DFT results

r2SCAN run on Sc₄Sb₃Se in Cmmm, orthorhombic, biaxially strained by +1% in the (001) plane finished: density of electronic states g(E) within roughly 0.2 eV on either side of the Fermi level = 0.304 states/eV per atom, strain energy = 1.973 meV/atom, average of the two in-plane principal stresses (tension taken as positive) = 1.365 GPa
HSE12s run on Pt₃Cu₄Sn intermetallic in C2/m, monoclinic finished: density of electronic states g(E) within roughly 0.2 eV on either side of the Fermi level = 0.220 states/eV per atom
PBEsol run on Sn₃Be₂Se₄Te in R3m, rhombohedral finished: volume per atom = 27.1 Å³ per atom
r2SCAN run on iron cobalt aluminum carbide Fe₂CoAlC in P4/mmm, tetragonal, at 6 GPa finished: density of electronic states g(E) within roughly 0.2 eV on either side of the Fermi level = 0.550 states/eV per atom, spin polarization ratio near the Fermi energy = -40.49 %, largest on-site spin moment = 2.043 μ_B
r2SCAN run on Sr2NiSO6 in I4/m finished: total magnetic moment per atom = 0.20 μB/atom
PBEsol run on ZnPbSn2O6 in R3 finished: volume per atom = 12.6 Å³ per atom
PBE+U run on Mn2Hg2OF6 in Fd-3m finished: largest on-site spin moment = 4.600 μ_B
rVV10 run on C₁₈H₁₄O₂Se₂ in P1̄, triclinic, (010) biaxial strain, ε_∥ = +1.5%, ε_⊥ = 0 (remark: doubtful) finished: effective mass of electrons = 1.18 mₑ
rVV10 run on C₄H₄N₈ in P2₁/c, monoclinic, at 2 GPa finished: volume per atom = 9.2 Å³ per atom; vs lab value: C4H4N8 (P21/c) at ambient pressure: volume 10.18 Å³/atom (100 K, diffraction)
SOGGA run on A15 Mo3Sn in Pm-3n finished: compression modulus = 241 GPa
r2SCAN run on O3-NaRhO₂ in R3̄m, rhombohedral finished: E_f = -1.40 eV atom⁻¹
HSE12 run on Ba2PdNiSb2 in P-6m2 finished: total magnetic moment per atom = 0.20 μB/atom
r2SCAN run on hafnium zirconium oxide Hf₂ZrO in Cc, monoclinic, (001) biaxial strain, ε_∥ = +1%, ε_⊥ = 0 finished: theoretical band gap = 0.00 eV
HSE06+BSE run on C₆H₄Br₂O₂Se in Pc, monoclinic finished: exciton binding energy (lowest direct state) = 1.669 eV, lowest optically allowed excitonic transition energy = 3.321 eV
MS-B86bl run on Y2NiAl4Ge2 in I4/mmm, -1.2% biaxial strain in the (110) plane (remark: doubtful) finished: density of electronic states g(E) within roughly 0.2 eV on either side of the Fermi level = 0.353 states/eV per atom
r2SCAN run on LiRuNiGa in F-43m finished: elastic constant C44 = 91.26 GPa, Poisson's ratio (Voigt–Reuss–Hill average) = 0.314, isotropic aggregate V_P = 5.567 km s⁻¹, speed of sound (shear waves, polycrystal) = 2.900 km s⁻¹, Debye temperature Θ_D from the average sound velocity = 420.6 K
PBEsol run on TaWO4 in Pmn21 finished: density of electronic states g(E) within roughly 0.4 eV on either side of the Fermi level = 0.377 states/eV per atom
r2SCAN run on WN in P63mc finished: compression modulus = 321 GPa; vs lab value: WN (P-6m2): bulk modulus 383 GPa
r2SCAN run on NbCo2Ir in Fm-3m finished: density of electronic states g(E) within roughly 0.2 eV on either side of the Fermi level = 1.083 states/eV per atom, average v_F = 3.133 10⁵ m/s, spin polarization ratio near the Fermi energy = -15.18 %, largest on-site spin moment = 1.925 μ_B
r2SCAN run on PdNi₂CuIn₂ intermetallic in Cmmm, orthorhombic finished: E_f = -0.03 eV atom⁻¹
MS2 run on InGa₅P₂Sb₄ in P3m1, trigonal, at 2 GPa finished: theoretical band gap = 0.00 eV
PBEsol run on LaY₃Co₂In₂ intermetallic in Cm, monoclinic finished: volume per atom = 23.6 Å³ per atom
HSE06 run on In4AlP3Sb2 in Imm2, at 4 GPa finished: longest P–X distance (X = first-shell neighbor) = 2.543 Å, dilatation ΔV/V = -5.634 %
r2SCAN+rVV10 run on WTiSe₃Te in P3̄m1, trigonal finished: E_f = -0.74 eV atom⁻¹
SOGGA run on Mg₃CdIr₄Rh₄Al₄ in P4̄3m, cubic (remark: doubtful) finished: density of electronic states g(E) within roughly 0.4 eV on either side of the Fermi level = 0.362 states/eV per atom
HSE06 run on ScB2N3 in P63/m, on the lattice of AlB2N3 finished: effective mass of electrons = 0.66 mₑ
OFR2 run on nickel cadmium phosphide Ni₅CdP in P4/mmm, tetragonal finished: density of electronic states g(E) within roughly 0.2 eV on either side of the Fermi level = 0.886 states/eV per atom
PBEsol run on hafnium iron germanide HfFe₆Ge₆ in P6/mmm, hexagonal, biaxially strained by -0.8% in the (101̄0) plane finished: density of electronic states g(E) within roughly 0.4 eV on either side of the Fermi level = 0.971 states/eV per atom, spin polarization ratio near the Fermi energy = -41.16 %, largest on-site spin moment = 1.320 μ_B, average of the two in-plane principal stresses (tension taken as positive) = -2.889 GPa; vs lab value: unstrained HfFe6Ge6 (P6/mmm): ordered moment 1.9 μB (for Fe, powder neutron diffraction at low temperature)
HSE06 run on TeSe₃O₈ in C2, monoclinic (remark: doubtful: it includes the strain energy of another functional's geometry) finished: E_f = -0.69 eV atom⁻¹
r2SCAN+D3(BJ) run on XeF2 in I4/mmm finished: E_f = -0.61 eV atom⁻¹; vs lab value: formation enthalpy -164 kJ/mol (solid, 298 K)
HSE12s run on MgIr₂Ga₂ intermetallic in P4/mbm, tetragonal, at 1.5 GPa finished: density of electronic states g(E) within roughly 0.2 eV on either side of the Fermi level = 0.201 states/eV per atom
PET-OMat-S (machine-learned potential) run on Li2MnAlO4 in Pmn21 (remark: without LO-TO splitting) finished: highest Γ-point phonon frequency = 741 cm^-1